Simulation summary

CuPt-ordered GaP<sub>0.5</sub>As<sub>0.5</sub> (space group R3m, rhombohedral)
functional: PBEsol
formation energy: -0.35 eV per atom

CaZrO<sub>3</sub> (space group Cmcm, orthorhombic)
functional: vdW-DF3-opt1
calculated band gap E<sub>g</sub>: 2.93 eV

Sc<sub>4</sub>IrAu (space group P4/mmm, tetragonal), in the Ti<sub>4</sub>IrAu lattice
functional: r2SCAN
remark: doubtful: the run may have ended in a false, metastable or unconverged electronic or spin state
density of electronic states g(E) within roughly 0.2 eV on either side of the Fermi level: 1.929 states/eV per atom

NbMoGe<sub>2</sub> (space group Imm2, orthorhombic)
functional: AM05
atomic volume: 16.6 Å^3/atom

Ba<sub>3</sub>HfSnPbO<sub>9</sub> (space group P3m1, trigonal)
functional: LDA
orientationally averaged electronic relative permittivity ε<sub>r</sub>,∞: 5.112
isotropically averaged refractive index n(λ → ∞): 2.261
birefringence Δn (n<sub>e</sub> − n<sub>o</sub>): -0.012

IrIn2 (space group I4/mcm)
functional: PBEsol
unit-cell edge length a: 6.423 angstrom
lattice parameter c: 5.712 angstrom
density ρ: 11.89 g/cc
average nearest-neighbor distance: 2.774 angstrom

Ba<sub>4</sub>AsSbBr<sub>2</sub> (space group P2/m, monoclinic)
functional: r²SCAN+D4
remark: doubtful
CBM effective mass: 0.44 m0

AlB<sub>3</sub>PAs<sub>3</sub> (space group Pm, monoclinic)
functional: r2SCAN
unit-cell edge length a: 5.792 angstrom
lattice constant b: 3.460 angstrom
lattice parameter c: 6.135 angstrom
density ρ: 4.256 g/cc
average nearest-neighbor distance: 2.102 angstrom
lattice angle β of the conventional cell: 90.08 degrees

CaO (space group P6<sub>3</sub>/mmc, hexagonal), (0001) in-plane biaxial strain of +0.75%
functional: LDA
atomic volume: 13.2 Å^3/atom
lab value: unstrained CaO (Fm-3m): volume 13.95 Å³/atom (298 K, diffraction)

Ca5TeSe4 (space group Immm), at 1.5 GPa
functional: r2SCAN
softest optical mode frequency at q = 0 (negative if unstable): 70.06 cm⁻¹
orientationally averaged electronic relative permittivity ε<sub>r</sub>,∞: 5.338
isotropically averaged refractive index n(λ → ∞): 2.310

KTlPdCl3Br (space group Pm)
functional: vdW-DF3-opt2
CBM effective mass: 0.77 m0

α-quartz SiO<sub>2</sub>, sheared by +6.75% between the [1-100] and [0001] axes
functional: PET-OMAD-S (machine-learned potential)
strain-induced change in total energy: 10.23 meV/atom
shear stress τ: 3.829 GPa

Zr<sub>4</sub>CN<sub>2</sub>O (space group P2/m, monoclinic)
functional: TM
density of electronic states g(E) within roughly 0.2 eV on either side of the Fermi level: 0.299 states/eV per atom

cubic BaF<sub>2</sub>, -3% biaxial strain parallel to (001), zero out-of-plane strain
functional: LDA
calculated band gap E<sub>g</sub>: 6.79 eV
lab value: unstrained BaF2 (Fm-3m): band gap 10.59 eV

HfAuIn (space group F-43m)
functional: WC
calculated smallest direct gap: 0.757 eV

FrRbAg2Te2 (space group P-3m1), at 3 GPa
functional: HSE06
volume strain ε<sub>V</sub>: -10.50 %

ScCoC2 (space group Amm2)
functional: optB88-vdW
calculated band gap E<sub>g</sub>: 0.00 eV

TiCr<sub>5</sub> (space group C2/m, monoclinic)
functional: HSE06
density of electronic states g(E) within roughly 0.2 eV on either side of the Fermi level: 0.449 states/eV per atom

GaB<sub>3</sub>As<sub>2</sub>PSb (space group Cm, monoclinic)
functional: HSE06
calculated smallest direct gap: 0.469 eV
direction-averaged hole mass m<sub>h</sub> (harmonic mean): 0.209 m0

K2LiInF6 (space group Fm-3m)
functional: HSE06+BSE
binding energy E<sub>b</sub> of the lowest-energy direct exciton: 2.148 eV
energy of the lowest optically active exciton: 6.128 eV
real part of the complex refractive index at 589 nm with excitonic effects: 1.533

Co<sub>7</sub>Ag (space group Fm-3m, cubic), in the Co<sub>7</sub>Cu lattice
functional: PBEsol
softest optical mode frequency at q = 0 (negative if unstable): 107.7 cm⁻¹

Au<sub>2</sub>Al (space group Cmc2<sub>1</sub>, orthorhombic)
functional: rVV10
calculated band gap E<sub>g</sub>: 0.00 eV
lab value: Au2Al (phase not stated): band gap 0 eV (metallic, no gap)

ScAsO<sub>4</sub> (space group Cmmm, orthorhombic)
functional: r2SCAN
direction-averaged hole mass m<sub>h</sub> (harmonic mean): 1.817 m0

Cd4Zn3S5Te2 (space group R3m), -1% biaxial strain in the (0001) plane
functional: HISS
atomic volume: 24.8 Å^3/atom